Simulation summary

compound & symmetry & system & theory & remark & result & experiment \\
\hline
YNbO$_{4}$ & P2$_{1}$, monoclinic & - & HSE06@PBE & - & theoretical electronic band gap 4.82 eV & YNbO4 (monoclinic fergusonite, C2/c): band gap = 4.56 eV (powder, 300 K, diffuse reflectance) \\
HfMoZr$_{2}$Te$_{8}$ & - & atomically thin sheet & r2SCAN & - & magnetic moment 0.22 μB/atom & - \\
Li3Cr3CoO8 & C2/m & - & PBE+U & - & maximum site-projected spin moment 2.910 μ_B & - \\
Ge$_{2}$SeTe & P4/mmm, tetragonal & - & PET-MAD-S 1.6 (machine-learned potential) & - & volume per atom 24.6 Å³/atom & - \\
Ta$_{3}$SbO$_{10}$ & Pmm2, orthorhombic & under uniaxial strain of +2.4% in the [001] direction, other dimensions fixed & PBEsol & - & ⟨d$_{NN}$⟩ 1.942 angstrom; shortest O–X distance (X in the first shell) 1.889 angstrom; longest O–neighbour distance in the first coordination sphere 2.277 angstrom & - \\
Y$_{6}$NiI$_{10}$ & P-1, triclinic & - & PBEsol & - & unit-cell edge length a 7.495 angstrom; lattice parameter b 9.417 angstrom; c-axis lattice parameter 9.438 angstrom; crystal density 5.139 g/cm³; ⟨d$_{NN}$⟩ 2.890 angstrom; shortest Y–X distance (X in the first shell) 2.618 angstrom & a = 7.57 Å (single crystal, 293 K, single-crystal X-ray diffraction, on the paper's own axes) \\
α-quartz GeO2 & P3221 & - & PBEsol & doubtful & hole effective mass (harmonic mean over directions) 5.215 m0 & - \\
In$_{2}$Ga$_{2}$P$_{3}$Sb & Amm2, orthorhombic & - & PBEsol & - & heat of formation -0.18 eV atom⁻¹ & - \\
C15 TiCo$_{2}$ & - & uniaxially strained by -3% along [001] & EAM (force field) & - & strain energy E$_{s}$ 5.564 meV per atom; uniaxial stress σ (positive in tension) -4.416 GPa & - \\
Tl$_{2}$Te$_{5}$ & I4/m, tetragonal & +1.6% (110) biaxial strain, out-of-plane dimension fixed & PBEsol & - & ⟨d$_{NN}$⟩ 2.916 angstrom; shortest Tl–X distance (X in the first shell) 2.900 angstrom; longest Tl–neighbour distance in the first coordination sphere 2.903 angstrom & - \\
Cs2O & R-3m & - & LDA & doubtful & hole effective mass (harmonic mean over directions) 3.787 m0 & - \\
BaSrHfSnO$_{6}$ & Pmmm, orthorhombic & under uniaxial strain of +1.6% in the [010] direction, other dimensions fixed & PBE & - & theoretical smallest direct gap 3.090 eV & - \\
beta-Si$_{3}$N$_{4}$ & - & relaxed from P63/m & SevenNet-0 (machine-learned potential) & - & E − E(P31c) -4.23 meV per atom & - \\
Ag$_{2}$CoSn & Fm-3m, cubic & - & PBEsol & - & theoretical electronic band gap 0.00 eV & - \\
GaBP$_{2}$ & P3m1, trigonal & +1.6% (0001) biaxial strain, out-of-plane dimension fixed & PBEsol & - & hole effective mass (harmonic mean over directions) 0.313 m0; strain energy E$_{s}$ 6.372 meV per atom; average in-plane stress (tensile positive) 4.022 GPa & - \\
SrSi$_{6}$N$_{8}$ & Imm2, orthorhombic & - & PBEsol & - & theoretical smallest direct gap 3.512 eV & - \\